Calculated properties

barium silver bismuth arsenide (Ba2Ag2BiAs) (space group #187) (periodic 1/1 multilayer) was studied in PBE+rVV10L, where its DOS near E_F (about ±0.4 eV) equals 0.101 states/eV per atom. In the lab, CrN (Fm-3m) shows an ordered moment of 2.4 μB (for Cr, in the orthorhombic phase below the Néel point, by neutron diffraction). Within vdW-DF-C09, rock-salt CrN (space group Fm-3m) (remark: not the ground state) is found to have a DOS near E_F (about ±0.4 eV) of 0.996 states/eV per atom, a spin polarisation near the Fermi level of 49.28 % and a maximum spin magnetic moment on a single atom of 1.843 Bohr magnetons. Ni2PtCoFe2Pd2 (space group #47) (periodic 1/1 multilayer) was studied in r²SCAN, where its DOS near E_F (about ±0.4 eV) equals 0.579 states/eV per atom, its spin polarisation near the Fermi level equals -56.47 % and its maximum spin magnetic moment on a single atom equals 3.535 Bohr magnetons. ReTiS2TeSe (space group #156) (periodic 2/2 multilayer) was studied in LDA, where its DOS near E_F (about ±0.4 eV) equals 0.760 states/eV per atom. GaInNAs (space group #6) (periodic 1/1 multilayer) was studied in AM05, where its DOS near E_F (about ±0.4 eV) equals 0.179 states/eV per atom. Within r²SCAN, Th2Sn3Bi3 intermetallic (space group #166) (periodic 1/1 multilayer) is found to have a DOS near E_F (about ±0.4 eV) of 0.562 states/eV per atom. WSiC2 (space group #186) was studied in revPBE, where its DOS near E_F (about ±0.4 eV) equals 0.450 states/eV per atom. VWS2Te2 (space group #156) was studied in PBE+D3(BJ), where its DOS near E_F (about ±0.4 eV) equals 0.359 states/eV per atom, its spin polarisation near the Fermi level equals -27.60 % and its maximum spin magnetic moment on a single atom equals 0.628 Bohr magnetons. Within LDA, ZrSnSe2S2 (space group P2/m) (2 + 2 superlattice) is found to have a DOS near E_F (about ±0.4 eV) of 0.250 states/eV per atom. Pd4SiGe3 (space group Pm) was studied in r²SCAN, where its DOS near E_F (about ±0.4 eV) equals 0.263 states/eV per atom. Within GGA-PBE, Nb2CN (space group #187) (periodic 2/2 multilayer) is found to have a DOS near E_F (about ±0.4 eV) of 0.497 states/eV per atom. Within GGA-PBE, CuAuAgIn (space group P4/mmm) (2 + 2 superlattice) is found to have a DOS near E_F (about ±0.4 eV) of 0.269 states/eV per atom. Al2Ga2SiCO2 (space group #156) (periodic 2/2 multilayer) was studied in GGA-PBEsol, where its DOS near E_F (about ±0.4 eV) equals 0.243 states/eV per atom. Within PW91, Co2AgCuSn4 (space group P2/m) is found to have a DOS near E_F (about ±0.4 eV) of 0.622 states/eV per atom. InNb3 intermetallic (space group #223) was studied in GGA-PBE (remark: doubtful: the average over energy may be far from the value at the Fermi level itself, and can even change the other way), where its DOS near E_F (about ±0.4 eV) equals 1.307 states/eV per atom. Within GGA-PBEsol, Co2Rh2Ru2TiTa (space group #47) (periodic 2/2 multilayer) is found to have a DOS near E_F (about ±0.4 eV) of 1.032 states/eV per atom. WNbSeSTe2 (space group #156) (periodic 2/2 multilayer) was studied in LDA (remark: doubtful), where its DOS near E_F (about ±0.4 eV) equals 0.459 states/eV per atom. Within rSCAN, Sn2S2SeTe (space group #156) is found to have a DOS near E_F (about ±0.4 eV) of 0.218 states/eV per atom. YNiIr intermetallic (space group #74) (periodic 1/1 multilayer) was studied in rSCAN, where its DOS near E_F (about ±0.4 eV) equals 0.767 states/eV per atom. Within GGA-PBE, FeCo2 (space group P-6m2) is found to have a DOS near E_F (about ±0.4 eV) of 1.249 states/eV per atom, a spin polarisation near the Fermi level of -49.92 % and a maximum spin magnetic moment on a single atom of 2.404 Bohr magnetons. Within GGA-PBEsol, ZrHfCN (space group #6) (periodic 2/2 multilayer) is found to have a DOS near E_F (about ±0.4 eV) of 0.248 states/eV per atom. Within GGA-PBEsol, ordered MnSb0.5As0.5 (space group #164) (periodic 4/4 multilayer) is found to have a DOS near E_F (about ±0.4 eV) of 0.810 states/eV per atom, a spin polarisation near the Fermi level of -30.08 % and a maximum spin magnetic moment on a single atom of 2.727 Bohr magnetons. Within r²SCAN, Cu2InSb (space group Pmn21) is found to have a DOS near E_F (about ±0.4 eV) of 0.330 states/eV per atom. RuRhCoNi intermetallic (space group #7) (periodic 2/2 multilayer) was studied in GGA-PBEsol, where its DOS near E_F (about ±0.4 eV) equals 1.251 states/eV per atom, its spin polarisation near the Fermi level equals -20.50 % and its maximum spin magnetic moment on a single atom equals 1.728 Bohr magnetons. Within GGA-PBE, palladium nickel selenide (PdNiSe4) (space group #10) is found to have a DOS near E_F (about ±0.4 eV) of 0.434 states/eV per atom, a Hill-averaged shear modulus G_H of 20.09 GPa, an aggregate Young's modulus Y (VRH) of 52.88 GPa and a highest Γ-point phonon frequency of the simulation cell of 257.3 cm⁻¹. Fe2Pt4CuNi intermetallic (space group #123) (periodic 1/1 multilayer) was studied in GGA-PBE (remark: not the ground state), where its DOS near E_F (about ±0.4 eV) equals 0.881 states/eV per atom, its spin polarisation near the Fermi level equals -51.46 % and its maximum spin magnetic moment on a single atom equals 3.189 Bohr magnetons. CoPdNi intermetallic (space group #156) was studied in GGA-PBEsol, where its DOS near E_F (about ±0.4 eV) equals 1.191 states/eV per atom, its spin polarisation near the Fermi level equals -65.70 % and its maximum spin magnetic moment on a single atom equals 1.859 Bohr magnetons. Within r²SCAN, Li2Ag3Au3 intermetallic (space group #187) (periodic 1/1 multilayer) is found to have a DOS near E_F (about ±0.4 eV) of 0.255 states/eV per atom. yttrium gold tin germanide (Y2Au2SnGe) (space group #156) (periodic 1/1 multilayer) was studied in r²SCAN (remark: doubtful), where its DOS near E_F (about ±0.4 eV) equals 0.144 states/eV per atom. Within LDA (VWN), platinum antimonide (Pt3Sb) (space group #139) is found to have a DOS near E_F (about ±0.4 eV) of 0.347 states/eV per atom. In2Al2PNSb2 (space group P3m1) (2 + 2 superlattice) was studied in r²SCAN, where its DOS near E_F (about ±0.4 eV) equals 0.113 states/eV per atom. Within LDA, NbWRe (space group Cmmm) (1 + 1 superlattice) is found to have a DOS near E_F (about ±0.4 eV) of 0.580 states/eV per atom.